## Lu3As2Se (Immm), spin-orbit: if heavy
the Boltzmann equation for a metal (on r²SCAN's electron-phonon coupling, with PBEsol's spin-orbit correction) results
electron-phonon resistivity ρ_e-ph at T = 300 K: 15.87 μΩ cm
electrical resistivity due to phonon scattering at 300 K in the direction of highest conductivity (r²SCAN plus any spin-orbit coupling correction): 15.34 μΩ cm
resistivity along the most resistive direction divided by that along the least resistive (r²SCAN, any spin-orbit correction included): 1.06
electron MFP at 300 K (r²SCAN, incl. SOC correction if any): 13.4 nm
τ_Drude (300 K, r2SCAN, SOC-corrected where applicable): 15.0 fs
electrical resistivity of a square nanowire 8 nm wide at 300 K (r2SCAN, with any SOC correction): 29.6 μΩ cm

## ScGe2 (Cmcm), spin-orbit: if heavy
phonons alone in r²SCAN, at 300 K results
electron-phonon resistivity ρ_e-ph at T = 300 K: 19.28 μΩ cm
electron MFP at 300 K (r²SCAN, incl. SOC correction if any): 6.9 nm

## Co2KP2 (I4/mmm), spin-orbit: if heavy
phonons alone in r²SCAN, at 300 K results
electron-phonon resistivity ρ_e-ph at T = 300 K: 17.72 μΩ cm
electron MFP at 300 K (r²SCAN, incl. SOC correction if any): 12.9 nm

## Ga2Nb3 (P4/mbm), spin-orbit: if heavy
phonons alone in r²SCAN, at 300 K results
electron-phonon resistivity ρ_e-ph at T = 300 K: 18.74 μΩ cm
electron MFP at 300 K (r²SCAN, incl. SOC correction if any): 10.2 nm

## GaNi9Co6 (R-3m)
phonons alone in PBEsol, with the spins held in order, at 300 K results
electron-phonon resistivity ρ_e-ph at T = 300 K: 3.58 μΩ cm
electron mean free path due to electron-phonon scattering at 300 K: 43.7 nm

## NbN (P-62m), spin-orbit: if heavy
phonons alone in r²SCAN, at 300 K results
electron-phonon resistivity ρ_e-ph at T = 300 K: 14.11 μΩ cm
electron MFP at 300 K (r²SCAN, incl. SOC correction if any): 27.9 nm
experiment: NbN (fcc, Fm-3m): resistivity = 78 μΩ cm

## ZnCu6Pd (Fm-3m), spin-orbit: if heavy
phonons alone in r²SCAN, at 300 K results
electron-phonon resistivity ρ_e-ph at T = 300 K: 5.43 μΩ cm
electron MFP at 300 K (r²SCAN, incl. SOC correction if any): 24.2 nm

## Zn14Cu3Ca2 (R-3m), spin-orbit: if heavy
phonons alone in r²SCAN, at 300 K results
electron-phonon resistivity ρ_e-ph at T = 300 K: 16.26 μΩ cm
electron MFP at 300 K (r²SCAN, incl. SOC correction if any): 10.1 nm

## LiNiAl4As2 (R-3m), spin-orbit: if heavy
phonons alone in r²SCAN, at 300 K results
electron-phonon resistivity ρ_e-ph at T = 300 K: 23.33 μΩ cm
electron MFP at 300 K (r²SCAN, incl. SOC correction if any): 15.1 nm

## Be3Sc4Si5 (P-6m2), spin-orbit: if heavy
phonons alone in r²SCAN, at 300 K results
electron-phonon resistivity ρ_e-ph at T = 300 K: 17.40 μΩ cm
electron MFP at 300 K (r²SCAN, incl. SOC correction if any): 10.8 nm

## Fe8Co7Pd (Pm-3m)
phonons alone in PBEsol, with the spins held in order, at 300 K results
electron-phonon resistivity ρ_e-ph at T = 300 K: 3.00 μΩ cm
electron mean free path due to electron-phonon scattering at 300 K: 48.0 nm

## TaHf2Sc3B12 (P6/mmm), spin-orbit: if heavy
the Boltzmann equation for a metal (on r²SCAN's electron-phonon coupling, with PBEsol's spin-orbit correction) results
electron-phonon resistivity ρ_e-ph at T = 300 K: 9.17 μΩ cm
electrical resistivity due to phonon scattering at 300 K in the direction of highest conductivity (r²SCAN plus any spin-orbit coupling correction): 8.55 μΩ cm
resistivity along the most resistive direction divided by that along the least resistive (r²SCAN, any spin-orbit correction included): 1.26
electron MFP at 300 K (r²SCAN, incl. SOC correction if any): 19.6 nm
τ_Drude (300 K, r2SCAN, SOC-corrected where applicable): 26.1 fs
electrical resistivity of a square nanowire 8 nm wide at 300 K (r2SCAN, with any SOC correction): 23.8 μΩ cm

## Th2YH6 (Immm), spin-orbit: if heavy
the Boltzmann equation for a metal (on r²SCAN's electron-phonon coupling, with PBEsol's spin-orbit correction) results
electron-phonon resistivity ρ_e-ph at T = 300 K: 10.43 μΩ cm
electrical resistivity due to phonon scattering at 300 K in the direction of highest conductivity (r²SCAN plus any spin-orbit coupling correction): 9.88 μΩ cm
resistivity along the most resistive direction divided by that along the least resistive (r²SCAN, any spin-orbit correction included): 1.17
electron MFP at 300 K (r²SCAN, incl. SOC correction if any): 23.4 nm
τ_Drude (300 K, r2SCAN, SOC-corrected where applicable): 38.2 fs
electrical resistivity of a square nanowire 8 nm wide at 300 K (r2SCAN, with any SOC correction): 24.9 μΩ cm

## AlMo3Zr2 (P63/mmc), spin-orbit: if heavy
phonons alone in r²SCAN, at 300 K results
electron-phonon resistivity ρ_e-ph at T = 300 K: 30.21 μΩ cm
electron MFP at 300 K: 3.7 nm

## GaV2C MAX phase, spin-orbit: if heavy
phonons alone in r²SCAN, at 300 K results
electron-phonon resistivity ρ_e-ph at T = 300 K: 21.80 μΩ cm
electron MFP at 300 K (r²SCAN, incl. SOC correction if any): 5.8 nm

## L12-ordered Pd3Co
phonons alone in PBEsol, with the spins held in order, at 300 K results
electron-phonon resistivity ρ_e-ph at T = 300 K: 4.04 μΩ cm
electron mean free path due to electron-phonon scattering at 300 K: 42.5 nm

## Au2Pd7Sc3 (Cmmm), spin-orbit: if heavy
the Boltzmann equation for a metal (on r²SCAN's electron-phonon coupling, with PBEsol's spin-orbit correction) results
electron-phonon resistivity ρ_e-ph at T = 300 K: 6.15 μΩ cm
electrical resistivity due to phonon scattering at 300 K in the direction of highest conductivity (r²SCAN plus any spin-orbit coupling correction): 5.97 μΩ cm
resistivity along the most resistive direction divided by that along the least resistive (r²SCAN, any spin-orbit correction included): 1.08
electron MFP at 300 K (r²SCAN, incl. SOC correction if any): 50.4 nm
τ_Drude (300 K, r2SCAN, SOC-corrected where applicable): 61.8 fs
electrical resistivity of a square nanowire 8 nm wide at 300 K (r2SCAN, with any SOC correction): 19.7 μΩ cm

## NiCuBe2 (Fm-3m), spin-orbit: if heavy
phonons alone in r²SCAN, at 300 K results
electron-phonon resistivity ρ_e-ph at T = 300 K: 5.33 μΩ cm
electron MFP at 300 K (r²SCAN, incl. SOC correction if any): 11.9 nm

## ReB2-type RuB2 (P63/mmc), spin-orbit: if heavy
phonons alone in r²SCAN, at 300 K results
electron-phonon resistivity ρ_e-ph at T = 300 K: 35.88 μΩ cm
electron MFP at 300 K (r²SCAN, incl. SOC correction if any): 6.0 nm
experiment: RuB2 (orthorhombic layered, puckered boron honeycomb, Pmmn): resistivity = 22.5 μΩ cm (315 K, electrical transport)

## Y3BiTe2 (Immm), spin-orbit: if heavy
the Boltzmann equation for a metal (on r²SCAN's electron-phonon coupling, with PBEsol's spin-orbit correction) results
electron-phonon resistivity ρ_e-ph at T = 300 K: 36.06 μΩ cm
electrical resistivity due to phonon scattering at 300 K in the direction of highest conductivity (r²SCAN plus any spin-orbit coupling correction): 34.52 μΩ cm
resistivity along the most resistive direction divided by that along the least resistive (r²SCAN, any spin-orbit correction included): 1.11
electron MFP at 300 K (r²SCAN, incl. SOC correction if any): 4.9 nm
τ_Drude (300 K, r2SCAN, SOC-corrected where applicable): 6.4 fs
electrical resistivity of a square nanowire 8 nm wide at 300 K (r2SCAN, with any SOC correction): 46.5 μΩ cm

## Co4Be17Al3 (P-43m), spin-orbit: if heavy
phonons alone in r²SCAN, at 300 K results
electron-phonon resistivity ρ_e-ph at T = 300 K: 19.64 μΩ cm
electron MFP at 300 K (r²SCAN, incl. SOC correction if any): 13.9 nm

## Ta3BC2 (P-3m1), spin-orbit: if heavy
the Boltzmann equation for a metal (on r²SCAN's electron-phonon coupling, with PBEsol's spin-orbit correction) results
electron-phonon resistivity ρ_e-ph at T = 300 K: 21.63 μΩ cm
electrical resistivity due to phonon scattering at 300 K in the direction of highest conductivity (r²SCAN plus any spin-orbit coupling correction): 21.07 μΩ cm
resistivity along the most resistive direction divided by that along the least resistive (r²SCAN, any spin-orbit correction included): 1.04
electron MFP at 300 K (r²SCAN, incl. SOC correction if any): 4.4 nm
τ_Drude (300 K, r2SCAN, SOC-corrected where applicable): 5.3 fs
electrical resistivity of a square nanowire 8 nm wide at 300 K (r2SCAN, with any SOC correction): 33.6 μΩ cm

## AlTaMg2B8 (P6/mmm), spin-orbit: if heavy
the Boltzmann equation for a metal (on r²SCAN's electron-phonon coupling, with PBEsol's spin-orbit correction) results
electron-phonon resistivity ρ_e-ph at T = 300 K: 10.88 μΩ cm
electrical resistivity due to phonon scattering at 300 K in the direction of highest conductivity (r²SCAN plus any spin-orbit coupling correction): 8.16 μΩ cm
resistivity along the most resistive direction divided by that along the least resistive (r²SCAN, any spin-orbit correction included): 4.02
electron MFP at 300 K (r²SCAN, incl. SOC correction if any): 18.5 nm
τ_Drude (300 K, r2SCAN, SOC-corrected where applicable): 17.7 fs
electrical resistivity of a square nanowire 8 nm wide at 300 K (r2SCAN, with any SOC correction): 18.8 μΩ cm

## TaVWRe (F-43m), spin-orbit: if heavy
the Boltzmann equation for a metal (on r²SCAN's electron-phonon coupling, with PBEsol's spin-orbit correction) results
electron-phonon resistivity ρ_e-ph at T = 300 K: 6.06 μΩ cm
electrical resistivity due to phonon scattering at 300 K in the direction of highest conductivity (r²SCAN plus any spin-orbit coupling correction): 6.06 μΩ cm
resistivity along the most resistive direction divided by that along the least resistive (r²SCAN, any spin-orbit correction included): 1.00
electron MFP at 300 K (r²SCAN, incl. SOC correction if any): 18.7 nm
τ_Drude (300 K, r2SCAN, SOC-corrected where applicable): 20.9 fs
electrical resistivity of a square nanowire 8 nm wide at 300 K (r2SCAN, with any SOC correction): 21.3 μΩ cm

## Ti2MgN3 (Immm), spin-orbit: if heavy
phonons alone in r²SCAN, at 300 K results
electron-phonon resistivity ρ_e-ph at T = 300 K: 26.50 μΩ cm
electron MFP at 300 K (r²SCAN, incl. SOC correction if any): 5.5 nm

## Fe16Mn4Zr3Y (P-43m)
phonons alone in PBEsol, with the spins held in order, at 300 K results
remark: relaxed again to a volume 8% smaller than its try's
electron-phonon resistivity ρ_e-ph at T = 300 K: 29.55 μΩ cm
electron mean free path due to electron-phonon scattering at 300 K: 5.6 nm

## TiScB4 (P6/mmm), spin-orbit: if heavy
phonons alone in r²SCAN, at 300 K results
electron-phonon resistivity ρ_e-ph at T = 300 K: 7.12 μΩ cm
electron MFP at 300 K (r²SCAN, incl. SOC correction if any): 17.2 nm

## CuNi3FeMn4Li3Ge4 (P-43m)
phonons alone in PBEsol, with the spins held in order, at 300 K results
electron-phonon resistivity ρ_e-ph at T = 300 K: 26.50 μΩ cm
electron mean free path due to electron-phonon scattering at 300 K: 9.1 nm

## AlCu3 (Pmmn), spin-orbit: if heavy
phonons alone in r²SCAN, at 300 K results
electron-phonon resistivity ρ_e-ph at T = 300 K: 4.41 μΩ cm
electron MFP at 300 K (r²SCAN, incl. SOC correction if any): 19.3 nm

## GdFeNi2Cu2 (Cmmm)
phonons alone in PBEsol, with the spins held in order, at 300 K results
electron-phonon resistivity ρ_e-ph at T = 300 K: 15.87 μΩ cm
electron mean free path due to electron-phonon scattering at 300 K: 11.3 nm

## Zr2TaB6 (P6/mmm), spin-orbit: if heavy
the Boltzmann equation for a metal (on r²SCAN's electron-phonon coupling, with PBEsol's spin-orbit correction) results
electron-phonon resistivity ρ_e-ph at T = 300 K: 6.72 μΩ cm
electrical resistivity due to phonon scattering at 300 K in the direction of highest conductivity (r²SCAN plus any spin-orbit coupling correction): 6.05 μΩ cm
resistivity along the most resistive direction divided by that along the least resistive (r²SCAN, any spin-orbit correction included): 1.43
electron MFP at 300 K (r²SCAN, incl. SOC correction if any): 17.2 nm
τ_Drude (300 K, r2SCAN, SOC-corrected where applicable): 17.0 fs
electrical resistivity of a square nanowire 8 nm wide at 300 K (r2SCAN, with any SOC correction): 17.1 μΩ cm

## ordered NiGe0.25Si0.75 (Pm), spin-orbit: if heavy
phonons alone in r²SCAN, at 300 K results
electron-phonon resistivity ρ_e-ph at T = 300 K: 9.77 μΩ cm
electron MFP at 300 K (r²SCAN, incl. SOC correction if any): 13.8 nm